First-principles data

4H-SiC, under biaxial strain of +3.6% in the (0001) plane, other dimensions fixed / PBE0@PBE / calculated minimum direct band gap 4.864 eV; vs lab value: unstrained SiC (cubic, F-43m): smallest direct gap = 6.0 eV (300 K)
Ga4Se3S (space group P3m1) / optB88-vdW / cell volume per atom 25 Å³/atom
AgLi2Sb (space group Fm-3m, cubic) / DFT (r2SCAN) / cell volume per atom 18 Å³/atom; vs lab value: AgLi2Sb (F-43m): volume = 17.83 Å³/atom (diffraction)
AlGaInN3 (space group Cm, monoclinic), +3% (001) biaxial strain / DFT-PBEsol / calculated minimum direct band gap 1.032 eV
AlInPt (space group F-43m, cubic), +3.6% (001) biaxial strain / DFT-PBEsol / density of states N(E) averaged over approximately EF ± 0.2 eV 0.394 states/eV per atom / average band velocity magnitude at EF 10.46 10⁵ m/s / E(ε) − E(0) 21.58 meV atom⁻¹ / ⟨σ∥⟩ (tension positive) 5.136 GPa
2H-SnS2 / r²SCAN+D3(BJ) / cell volume per atom 23 Å³/atom
tetragonal perovskite HfSrO3 / DFT (LDA) (remark: doubtful: it includes the strain energy of another functional's geometry) / ΔE relative to Pm-3m -40.23 meV atom⁻¹
HgGaAl4Se8 (space group F-43m) / PET-OMat-S (machine-learned potential) / ΔEf -0.7 eV per atom
ordered In0.25Al0.75As (space group Cm, monoclinic) / DFT-PBEsol / cell volume per atom 24 Å³/atom
Zr2HfSiO8 (space group Pmm2, orthorhombic) / DFT-PBE / conduction-band effective mass 0.41 m₀
Ca4CSeI2 (space group C2/m) / DFT-PBE / Debye temperature ΘD from the average sound velocity 263.1 K
Al2B2N3P (space group P-6m2, hexagonal) / DFT (LDA) / cell volume per atom 12 Å³/atom
TiFeLaBaO6 (space group F-43m, cubic) / DFT (r2SCAN) / ΔEf -3.1 eV per atom
CaAl2 (space group I4/mmm), on the lattice of CaMg2 / DFT-PBEsol / density of states N(E) averaged over approximately EF ± 0.2 eV 0.492 states/eV per atom
AlGa2In3Sb6 (space group P3m1, trigonal) / PET-OMat-S+D3(BJ) (machine-learned potential) / c44 17.00 GPa / Poisson's ratio (Voigt–Reuss–Hill average) 0.302 / hardness (Vickers, empirical estimate) 3.041 GPa / longitudinal sound velocity vl (polycrystalline) 3.639 km s⁻¹ / shear sound speed (polycrystalline) 1.936 km s⁻¹ / Debye temperature ΘD from the average sound velocity 202.9 K
ordered Sn0.5Ge0.5O2 (space group Cmmm, orthorhombic) / hybrid DFT (HSE06) / calculated minimum direct band gap 2.834 eV